BeZn3S4 (space group P-43m), +0.8% uniaxial strain along [001] by PET-OMat-S (machine-learned potential) => volume 18.7 Å³ per atom
cubic Rh2ZnAl (space group Fm-3m, cubic), -1% uniaxial strain along [001] by SOGGA11 => volume 13.6 Å³ per atom
orthorhombic ScAl2N3 (space group Imm2, orthorhombic) by r2SCAN => volume 11.7 Å³ per atom
rhombohedral Pt3S5O (space group R3, rhombohedral) by HSE06+D3(BJ) => volume 16.2 Å³ per atom
orthorhombic HfTaNb2C4 (space group Cmmm, orthorhombic) by r2SCAN => volume 11.5 Å³ per atom
orthorhombic AlBNSb (space group Pmm2, orthorhombic) by r2SCAN => volume 14.5 Å³ per atom
Sc3N2 (space group P-3m1) by optB88-vdW => volume 14.1 Å³ per atom
orthorhombic Nb6VAl (space group Cmmm, orthorhombic) by r2SCAN+SOC => volume 17.2 Å³ per atom
trigonal Pt2LiB (space group P-3m1, trigonal) by mBEEF => volume 13.0 Å³ per atom
trigonal Ga2AlN2Sb (space group P3m1, trigonal) by vdW-DF-cx => volume 15.9 Å³ per atom
tetragonal Cu4As (space group I4/m, tetragonal), +1.2% uniaxial strain along [110] by HSE06 => volume 12.9 Å³ per atom
TiHg2Cu3 (space group P-3m1) by PBEsol => volume 15.0 Å³ per atom
tetragonal TaRu2Pt (space group I-4m2, tetragonal) by PBEsol => volume 14.6 Å³ per atom
chalcopyrite ZnGeAs2 (space group I-42d), +3.6% biaxial strain in the (001) plane by r2SCAN => volume 23.4 Å³ per atom [lab value: unstrained ZnGeAs2 (I-42d): volume = 22.40 Å³/atom (diffraction)]
orthorhombic Ti5VNiPd (space group Pmm2, orthorhombic) by HSE06 => volume 14.9 Å³ per atom
ScNbSe4 (space group C2/m) by MACE-MPA-0 (machine-learned potential) => volume 27.9 Å³ per atom
orthorhombic Pb2Sn2S3Te (space group Amm2, orthorhombic) by LDA => volume 25.2 Å³ per atom
orthorhombic CsKPdI4 (space group Pmmm, orthorhombic) by TM => volume 44.8 Å³ per atom
orthorhombic GeSiO4 (space group Cmmm, orthorhombic), -2% biaxial strain in the (001) plane by PBEsol => volume 8.4 Å³ per atom
WMo2STe3Se2 (space group Cm), +3% biaxial strain in the (001) plane by rev-vdW-DF2 => volume 24.8 Å³ per atom
MgNi2Ga (space group P4/mmm) by r2SCAN => volume 12.8 Å³ per atom
tetragonal Y2Sc2CSn2 (space group I4/mmm, tetragonal) by rVV10 => volume 23.5 Å³ per atom
hexagonal Sr2Ag2PAs (space group P-6m2, hexagonal), at 2 GPa by PBEsol => volume 22.5 Å³ per atom
tetragonal Ca2FeO2F2 (space group I4/mmm, tetragonal) by HSE06 => volume 13.1 Å³ per atom